* MnAs (manganese arsenide) (P4/nmm): r2SCAN meta-GGA bulk modulus 24 GPa; vs measured: MnAs (P63/mmc): bulk modulus 28.8 GPa (single crystal, Reuss value from compliances measured by Dörfler and Bärner)